Q: What does r²SCAN give for orthorhombic TiHfW2N4 (Pmm2)?
A: The density is 12.92 g cm⁻³, the mean NN distance is 2.177 Å, the length of lattice vector a is 2.839 Å, the b is 2.925 Å, the cell length c is 10.06 Å and the mean Hf-site bond distance (CN = 6) is 2.239 Å.

Q: What does HSE06 give for hexagonal Al4SiC4 (P63mc) ((0001)-plane biaxial strain: -1.5%)?
A: The εzz (z normal to the (0001) plane) is 0.422 %.

Q: What does PET-OMAD-S (machine-learned potential) give for tetragonal AuInS2 (I-42d) (with the lattice vectors of AgInS2) (remark: without LO-TO splitting)?
A: The highest optical phonon frequency at Γ is 293 cm^-1.

Q: What does LDA give for cubic Ag3AsO4 (P-43n) ((001)-plane biaxial strain: +3%)?
A: The computed electronic band gap is 0.00 eV.
Experiment gives Ag3AsO4 (P-43n) an optical gap of 1.55 eV (from a Tauc plot for direct transitions, at an unstated temperature, by diffuse reflectance, on a powder).

Task: estimate the GGA-PBEsol result for Ti2AlC MAX phase (P63/mmc).
Answer: resistivity ρ at 300 K 11.2 μΩ·cm
In the lab, Ti2AlC (P63/mmc) shows a resistivity of 22.6 μΩ cm (298 K, electrical conductivity).

Q: What does r2SCAN+D3(BJ)-ATM give for zinc-blende AlP (F-43m) (+1.5% shear strain between [110] and [001])?
A: The static dielectric constant κ is 9.4.
Measurements on unstrained AlP (zincblende, F-43m) find a static permittivity of 9.8.

Q: What does GGA-PBEsol give for cubic Ag3PSe4 (P-43m)?
A: The cell volume per atom is 24.3 Å³/atom.

Q: What does PET-OMAD-S+D3(BJ) (machine-learned potential) give for rhombohedral HfTeH2 (R-3m)?
A: The cell volume per atom is 13.1 Å³/atom.

Task: estimate the HSE06+D3(BJ) result for monoclinic N2S3O2 (C2/c) (at 4 gigapascals).
Answer: wavenumber of the lowest-lying optical phonon at the Brillouin zone centre (negative if imaginary) 51.23 cm^-1

Task: estimate the GGA-PBEsol result for trigonal LiTlZrF6 (P312) ((0001)-plane biaxial strain: -3%) (remark: without LO-TO splitting).
Answer: highest optical phonon frequency at Γ 573 cm^-1

Task: estimate the HISS result for Ti2Se (P63/mmc) (on the lattice of Ti2S).
Answer: wavenumber of the lowest-lying optical phonon at the Brillouin zone centre (negative if imaginary) 120.1 cm^-1

Task: estimate the r2SCAN+rVV10 result for rhombohedral In2ScAlO6 (R-3).
Answer: E_f -2.67 eV/atom

Q: What does r²SCAN give for monoclinic Ir2Rh2Cu (Cm) (at 10 gigapascals)?
A: The cell volume per atom is 13.1 Å³/atom.

Task: estimate the GGA-PBEsol result for monoclinic Zr4CuPd3Al4 (P2/m).
Answer: magnetization M 0.13 μB/atom

Task: estimate the HSEsol result for orthorhombic Eu2PdPtGe6 (Amm2).
Answer: computed electronic band gap 0.00 eV

Q: What does r²SCAN give for orthorhombic Ga4AlP4As (Imm2) (ε_biax = +1.6% in the (010) plane, all other strains zero)?
A: The static dielectric constant κ is 11.7.